Computed values

crystal	space group	theory	result	measured
cesium iridium tantalum oxide (CsIrTaO<sub>6</sub>)	Imma	HSE	calculated smallest direct gap 1.42 eV	-
manganese aluminum chromium sulfide (Mn<sub>2</sub>AlCr<sub>3</sub>S<sub>8</sub>)	R-3m	HSE	calculated smallest direct gap 2.48 eV	-
β-Be<sub>3</sub>N<sub>2</sub>	-	r²SCAN	calculated smallest direct gap 5.45 eV	Be3N2 (Ia-3): band gap = 3.8 eV (film, ellipsometry)
C2H4N5NaO6	C2/c	HSE	calculated smallest direct gap 4.27 eV; calculated SOC-corrected band gap 4.27 eV	-
calcium bismuth oxide (CaBiO<sub>3</sub>)	C2/m	HSE	calculated smallest direct gap 2.03 eV; calculated SOC-corrected band gap 1.25 eV; calculated direct band gap with SOC 1.96 eV	-
rubidium lead tin bromide (Rb<sub>2</sub>PbSnBr<sub>6</sub>)	P2<sub>1</sub>/c	HSE	calculated smallest direct gap 2.18 eV; calculated SOC-corrected band gap 1.52 eV; calculated direct band gap with SOC 1.52 eV	-
Na(CH<sub>4</sub>ON<sub>2</sub>)Cl·H<sub>2</sub>O	C2	HSE	calculated smallest direct gap 6.76 eV; calculated SOC-corrected band gap 6.57 eV	-
bismuth tin sulfide (Bi<sub>2</sub>SnS<sub>4</sub>)	R-3m	HSE	calculated smallest direct gap 1.12 eV; calculated SOC-corrected band gap 0.50 eV; calculated direct band gap with SOC 0.62 eV	Bi2SnS4 (hexagonal): band gap = 0.54 eV
Cs2V4O9	I-42d	HSE	calculated smallest direct gap 3.79 eV	-
Tl<sub>2</sub>MnBr<sub>3</sub>Cl	Immm	HSE	calculated smallest direct gap 4.10 eV; calculated SOC-corrected band gap 3.79 eV	-
barium manganese hydride (BaMnH<sub>9</sub>)	P6<sub>3</sub>/mmc	r²SCAN	calculated smallest direct gap 3.68 eV	-
rhodium fluoride (RhF<sub>3</sub>)	R-3c	HSE	calculated smallest direct gap 3.27 eV; calculated SOC-corrected band gap 3.14 eV	-